Calculated properties

| formula | space group | system | experimental value | theory | remark | calculated E$_{g}$ [eV] |
|---|---|---|---|---|---|---|
| GdFe$_{2}$ | Fd-3m, no. 227 | - | - | HSEsol | not the ground state | 0.00 |
| Mo$_{3}$Ru | P2/m, no. 10 | on the lattice of Mo3Ag | unstrained Mo3Ru (phase not stated): band gap = 0 eV (a metal, no gap) | optB88-vdW | - | 0.00 |
| Mg$_{4}$Bi$_{2}$O | I4/mmm, no. 139 | - | - | r²SCAN+rVV10 | - | 0.26 |
| RbGeSbI$_{6}$ | P312, no. 149 | - | - | TPSSh | - | 2.96 |
| FePd$_{3}$ | R-3m, no. 166 | - | FePd3 (Pm-3m): band gap = 0 eV (a metal, no gap) | GGA-PBEsol | - | 0.00 |
| Rb3AuC4N4 | R3c | - | - | evGW@r²SCAN | - | 7.57 |
| Ga$_{5}$AlP$_{6}$ | P31m, no. 157 | on the lattice of Ga5AlAs6 | - | HSEsol | - | 1.76 |
| ordered CdS$_{0.5}$Se$_{0.5}$ | P-4m2, no. 115 | +4.5% biaxial strain in the (110) plane, other dimensions held | - | evGW@r²SCAN | - | 1.49 |
| VCu$_{2}$ | Immm, no. 71 | on the lattice of VNi2 | - | GGA-PBEsol | - | 0.00 |
| ordered MgTe$_{0.75}$Se$_{0.25}$ | P6$_{3}$mc, no. 186 | - | - | PBE0 | - | 3.84 |
| BaSrCaB2O6 | Cm | - | - | r²SCAN+D3(BJ) | - | 4.68 |
| Sc2In3GaN6 | C2/m | - | - | B1WC | - | 2.40 |
| TaGa | Cmcm, no. 63 | - | - | GGA-PBEsol | - | 0.00 |
| CdAg$_{5}$ | P4/mmm, no. 123 | - | - | HSE06 hybrid DFT | - | 0.00 |
| SrAl$_{2}$O$_{4}$ | Pnma, no. 62 | at 5 GPa | SrAl2O4 (P21) at ambient pressure: band gap = 6.5 eV | r2SCAN meta-GGA | - | 5.21 |
| BaO7Te2Zn | Ama2 | - | - | AK13 | - | 2.54 |
| ScInS$_{2}$ | R3m, no. 160 | - | - | HSE06 hybrid DFT | - | 0.88 |
| Ag$_{3}$As$_{11}$ | Cm, no. 8 | -2% biaxial strain in the (001) plane | - | DSH | - | 0.85 |
| Ti$_{5}$TaN$_{6}$ | P-3m1, no. 164 | - | - | vdW-DF3-opt1 | - | 0.00 |
| ZrIrCuAl | F-43m, no. 216 | - | - | GGA-PBEsol | - | 0.00 |
| K$_{2}$NaBi | F-43m, no. 216 | - | - | PBE0-1/3 | - | 1.59 |
| SrPdCuZn | R3m, no. 160 | - | - | optB88-vdW | - | 0.00 |
| Na$_{6}$OS$_{2}$ | P-3m1, no. 164 | - | - | DSH | - | 4.25 |
| Janus SnSSe | P3m1, no. 156 | +2% uniaxial strain along [11-20] | SnSSe (alloy, P-3m1): band gap = 1.59 eV (nanostructure, diffuse reflectance) | HSE06+D3(BJ) | - | 1.55 |
| Mg$_{2}$IrAl$_{3}$ | R-3m, no. 166 | - | - | GGA-PBEsol | - | 0.00 |
| orthorhombic SnS | Pnma, no. 62 | -0.75% uniaxial strain along [010] | unstrained SnS (Pnma): band gap = 1.1 eV | r2SCAN meta-GGA | - | 1.14 |
| AlWN$_{3}$ | Ama2, no. 40 | - | - | GW (G0W0@HSE06) | - | 2.99 |
| zincblende Si$_{0.5}$Ge$_{0.5}$ | - | at 1.5 GPa | Si0.5Ge0.5 (alloy, amorphous): optical gap = 1.45 eV (film, hydrogenated a-Si,Ge:H, about 50 at.% Ge, glow discharge, Tauc plot) | HSE06 hybrid DFT | - | 1.11 |
| Li$_{3}$InAl$_{2}$Se$_{6}$ | I-4, no. 82 | - | - | r²SCAN+D3(BJ) | - | 2.95 |
| spinel MgV2O4 | Fd-3m | +1.6% uniaxial strain along [001], other dimensions held | - | GGA-PBEsol | not the ground state | 0.00 |
| Ti$_{6}$As | P-31m, no. 162 | - | - | DFT-LDA | - | 0.00 |
| Ba$_{2}$SrCu$_{6}$Al$_{3}$ | C2/m, no. 12 | - | - | HISS+SOC | - | 0.00 |